DFT results

Mo3Pt4Co (space group Cmm2) (at the lattice parameters of Mo3Ru4Co) was studied in PBEsol, where its DOS within ~0.2 eV of EF equals 0.901 states/eV per atom, its Hill-averaged shear modulus GH equals 135.2 GPa, its E_Hill equals 361.2 GPa, its ν (Hill average) equals 0.336, its polycrystalline longitudinal sound velocity equals 5.668 km s⁻¹ and its shear sound speed (polycrystalline) equals 2.819 km s⁻¹. Au5Bi (space group P2/m) was studied in BEEF-vdW, where its heat of formation equals 0.03 eV per atom. SiC2N4 (space group Pn-3m) (biaxial ε∥ = +3.6%, (111) plane) was studied in G0W0+BSE, where its lowest direct exciton binding energy equals 1.999 eV. Within PBEsol, CaIrIn (space group Pnma) is found to have a calculated energy band gap of 0.00 eV. In the lab, Rh (Fm-3m) shows a volume of 13.75 Å³/atom (diffraction). Within MEAM (force field), Rh is found to have a V/N of 13.7 Å3/atom. In experiments on NbN (phase not stated), the formation enthalpy is -236.4 kJ/mol (298.15 K). epsilon-NbN (space group P63/mmc) was studied in LDA (remark: doubtful: it includes the strain energy of another functional's geometry), where its heat of formation equals -1.39 eV per atom. Ce2AgAuSi2 (space group P3m1) (-1.5% uniaxial strain along [1-100]) was studied in mBEEF (remark: doubtful: the cells may be in different spin or electronic states, so their differences needn't come from the stated change), where its DOS within ~0.2 eV of EF equals 0.635 states/eV per atom, its spin polarisation in the vicinity of the Fermi level equals 84.30 % and its largest single-site spin moment (m_max) equals 0.938 Bohr magnetons. WZ InAs (+2% uniaxial strain parallel to [0001]) was studied in r2SCAN, where its E(ε) − E(0) equals 3.499 meV per atom and its uniaxial tensile stress (negative in compression) equals 1.966 GPa. Within rev-vdW-DF2, Hf3SSeTe4 (space group P3m1) (biaxial ε∥ = -0.8%, (0001) plane) is found to have a DOS within ~0.2 eV of EF of 0.264 states/eV per atom, an E(ε) − E(0) of 1.055 meV per atom and a mean in-plane stress σ∥ (positive = tensile) of -0.767 GPa. Within r2SCAN, Pd5AuBi4 (space group Immm) is found to have a V/N of 21.3 Å3/atom. Within SevenNet-l3i5+D3(BJ) (machine-learned potential), InAl5SbAs5 (space group Pmm2) is found to have a bulk modulus B of 66 GPa. Within mBEEF, Ti4PtNiAl6 (space group Imm2) (+1% biaxial strain parallel to (001), zero out-of-plane strain) is found to have a DOS within ~0.4 eV of EF of 0.674 states/eV per atom.